First-principles data

formula	space group	system	theory	remark	result	lab value
Pr5Co2B6	R-3m	-	isotropic Eliashberg theory in r2SCAN	-	isotropic Eliashberg Tc (r2SCAN) 0.0 K	-
CoTcSi4	No. 140	-	Meep, on r2SCAN	-	contrast of the reticle's dense line/space pattern 91.9 %; two-pitch best-focus delta of the mask 7.0 nm	-
Sc3InS6	C2/c	-	HSE06	-	net magnetization 0.00 μB/atom	-
TiTl2O3	No. 62	-	Slack's formula on r2SCAN+U's elastic constants	-	lattice thermal conductivity at 300 K from the Slack model 0.7 W/mK	-
(100) rock-salt cerium monosulfide surface	-	-	r²SCAN	-	surface formation energy 0.74 J m⁻²	-
Sr2Au5Zn5	Cmmm	(100) surface	r²SCAN	-	workfunction 4.02 eV	-
Pa2CeO7	No. 71	-	HSE06	-	calculated minimum direct band gap 2.40 eV	-
Zr3MgLa2Sr2O12	No. 1	-	r²SCAN	-	crystal density 5.76 g cm⁻³; decomposition energy ΔEd (compound minus competing phases) 19 meV/atom; cohesive energy 6.79 eV/atom	-
Al4Te2Se3	No. 12	-	Eliashberg theory (on r2SCAN's linear response, with PBEsol's spin-orbit correction)	-	product λ⟨ω²⟩ of EPC constant and mean square phonon frequency in r2SCAN, with any SOC correction 122 meV²; logarithmic average phonon frequency ω_log in r2SCAN, including any spin-orbit correction 12.0 meV	-
TiHf3Pb4O12	No. 6	-	HSE06	-	calculated electronic band gap Eg with SOC included 3.65 eV; crystal density 9.53 g cm⁻³; decomposition energy ΔEd (compound minus competing phases) 32 meV/atom	-
RhTb7I12	No. 148	-	HSE06	4f levels left out	calculated minimum direct band gap 0.70 eV	-
Al5As3S3	No. 25	-	G₀W₀@r2SCAN	or more	maximum directional hole effective mass (G₀W₀) 50 m0	-
SrCaSn	Pnma	-	HSE06	-	volume 35.3 Å^3/atom	volume 35.12 Å³/atom (diffraction)
Al4Te3S	P63mc	-	r2SCAN+rVV10 with the gap of HSE06, with independent particles	-	maximum refractive index over all polarization directions at a wavelength of 1550 nm 2.77	-
Hf6Ag7F31	No. 148	-	r2SCAN0	-	high-frequency dielectric constant 2.59; lowest Γ-point optical vibrational wavenumber -101 cm-1; highest Γ-point phonon frequency including LO–TO splitting 611 cm-1	-
MgTiN2	R-3m	-	HSE06	-	calculated minimum direct band gap 2.57 eV	-
monoclinic BiSrO3	-	-	HSE06	-	calculated minimum direct band gap 2.26 eV; calculated electronic band gap Eg with SOC included 1.23 eV; crystal density 7.45 g cm⁻³; decomposition energy ΔEd (compound minus competing phases) 11 meV/atom	-
Sb3Se2	C2/m	-	r2SCAN+rVV10	-	shear elastic modulus 19 GPa; E 49 GPa	-
CrNa4O5	No. 79	-	r²SCAN	-	calculated band gap 1.36 eV	-
Mn5Ge	No. 65	-	r2SCAN, for the best-conducting or the mean polarisation	above a zero of ε1 at 1.50 eV that is too damped to count	lowest plasmon energy ħω_p (highest-conductivity or averaged polarization) 16.56 eV	-
(11-20) Mg4TeS3 surface	No. 160	-	r2SCAN+rVV10	-	ionization potential 5.60 eV	-
Zr6Fe16Si7	I4/mmm	(001) surface	r²SCAN	-	surface formation energy 2.05 J m⁻²	-
Ag2ZnSiS4	I-42m	-	r²SCAN	-	bulk elastic modulus 69 GPa	-
SnGa4Sb2Te	No. 121	-	HSE06+D3	-	calculated minimum direct band gap 1.00 eV; calculated electronic band gap Eg with SOC included 0.78 eV; crystal density 5.67 g cm⁻³; decomposition energy ΔEd (compound minus competing phases) 25 meV/atom	-
(110) ReNbSi surface	No. 46	-	r²SCAN	-	surface formation energy 2.66 J m⁻²	-
Pt2SnBi3	Pm	-	r2SCAN+rVV10, from the optical spectrum	-	intraband plasma energy ħω_p 4.38 eV	-
PbCa3Se4	No. 221	-	r2SCAN+rVV10	-	a-axis lattice thermal conductivity at 300 K (r2SCAN, phonon BTE) 7.34 W/mK; lattice thermal cond. κ_latt ∥ b (T = 300 K, r2SCAN, Boltzmann eq.) 7.34 W/mK; κL,c(300 K) from DFT (r2SCAN) + phonon BTE 7.34 W/mK; r2SCAN BTE mean free path Λ50 at 50% thermal conductivity accumulation at 300 K 35.9 nm; mean κ_lat at 300 K with no phonon–isotope scattering (r2SCAN phonon BTE) 7.53 W/mK; τ_4ph⁻¹/τ_tot⁻¹ for heat-carrying modes (r2SCAN-BTE, T = 300 K) 13.0 %	-
magnesium hydroxide fluoride	No. 62	-	G₀W₀@r2SCAN	a lower bound	one-shot GW lifetime of electrons 15 eV above the bottom of the conduction band 32.91 fs	-
CaIn2Bi2	P63/mmc	-	r²SCAN	only rough, in a semimetal	ωp,mid/ωp,max (principal values) 0.80	-
Nb3Si2	No. 127	-	r2SCAN+rVV10	-	calculated band gap 0.00 eV	-
Co2HfSi2	No. 139	-	r2SCAN, from the optical spectrum	-	intraband plasma energy ħω_p 4.52 eV	-
(11-22) AlB2-type hafnium diboride surface	-	-	r²SCAN	-	surface formation energy 3.18 J m⁻²	-